* alpha-GeS, 2D form, 1 monolayer: optB86b-vdW theoretical Eg 1.60 eV; vs measured: GeS (Pnma): band gap = 1.6 eV (nanostructure, 60 layers, absorption edge)
* CuAu-ordered Ga2AsP in P-4m2: PBEsol mean atomic volume 21.3 Å³ per atom
* monoclinic HfSnO4 in P2_1/m, (100) facet, 11.3 Å thin film: LDA EA 5.18 eV
* cubic Sr2ZrTiO6 in Fm-3m: PBE mean atomic volume 13.4 Å³ per atom
* rhombohedral ordered PbS0.5Se0.5 in R-3m, (11-20) facet, 8.6 Å thin film: HSE03 ionization potential 5.08 eV
* trigonal MgCdAsCl in P3m1, (11-20) facet, 4.4 Å thin film: PBEsol+D3 ionization potential 5.35 eV
* rhombohedral Bi2Te3 in R-3m, 2D form, 3L: r²SCAN+D4 ionization potential 5.04 eV; vs measured: Bi2Te3 (R-3m): ionisation energy = 5.3 eV (photoemission threshold)
* orthorhombic CsKAgBiI5Br in Imm2: PBEsol directional harmonic mean hole mass ⟨1/mh*⟩⁻¹ 0.307 mₑ
* tetragonal YBa2Cu3O6, (101) facet, 3.7 Å thin film: PBE γ_surf 0.74 J/m²
* orthorhombic YCo4Ni in Cmmm: PBEsol (remark: doubtful) density of states within about 0.4 eV of the Fermi energy 1.288 states/eV per atom
* fcc Pt, (001) facet, 7.9 Å thin film: LDA density of states within about 0.2 eV of the Fermi energy 1.910 states/eV per atom
* orthorhombic H3OF in Pnma, 2D form, 2L: PBEsol+D3(BJ) theoretical Eg 7.03 eV
* beta-Ga2O3 in C2/m, (100) surface, 12.1 Å film: HSE06@PBE ionization potential 8.40 eV
* orthorhombic NbW2Mo3 in Cmm2, (010) facet, 4.5 Å thin film: r2SCAN density of states within about 0.2 eV of the Fermi energy 1.028 states/eV per atom
* monoclinic In2O3 in C2/m: MACE-MPA-0 (machine-learned potential) formation enthalpy -1.67 eV/atom; vs measured: In2O3 (Ia-3): formation enthalpy = -925.8 kJ/mol (298 K, Kubaschewski thermochemical tables)
* trigonal ordered Cd0.5Hg0.5Te in P3m1, (11-20) facet, 9.1 Å thin film: PET-OMAD-S (machine-learned potential) γ_surf 0.18 J/m²